compound	symmetry	case	experiment	theory	remark	result
Ba2CeMoSe6	P4/mmm	-	-	LAK	doubtful	degree of spin polarisation around EF 68.35 %; largest atomic spin magnetic moment 1.855 μ_B
CdNi3O4	Pm-3m, #221	+1% [111] uniaxial strain	-	PBE	doubtful	degree of spin polarisation around EF -60.52 %; largest atomic spin magnetic moment 1.662 μ_B
cobalt orthosilicate (Co2SiO4)	Fd-3m, #227	biaxial ε∥ = +3%, (001) plane	unstrained Co2SiO4 (orthorhombic, Pnma): ordered moment 3.3 μB (for Co, 4.2 K)	PBE	-	degree of spin polarisation around EF -99.39 %; largest atomic spin magnetic moment 2.534 μ_B; strain-induced change in total energy 15.54 meV per atom
manganese monogermanide (MnGe)	P213, #198	-	ordered moment 1.83 μB (B20 cubic, for Mn, 10 K, neutron powder diffraction)	PBEsol	-	degree of spin polarisation around EF 1.97 %; largest atomic spin magnetic moment 2.005 μ_B
CoPd3	Pm-3m	on the lattice of Pd3Ir	-	PBE	-	degree of spin polarisation around EF -69.92 %; shear modulus (VRH average) 54.98 GPa; polycrystalline Young's modulus (Hill) 145.6 GPa; elastic modulus C11 181.5 GPa; elastic modulus C12 116.4 GPa; elastic modulus C44 78.07 GPa
WReS2Se2	P-6m2, #187	P = 4 GPa	-	PBE+D3(BJ)	-	degree of spin polarisation around EF -1.56 %; largest atomic spin magnetic moment 0.366 μ_B
HfVO4	P21/c, #14	+1.6% [010] uniaxial strain	-	PBE	doubtful: the average over energy may be far from the value at the Fermi level itself, and can even change the other way	degree of spin polarisation around EF 98.73 %
brucite-type H2CoO2	-	-	-	r²SCAN	-	degree of spin polarisation around EF -100 %; largest atomic spin magnetic moment 2.654 μ_B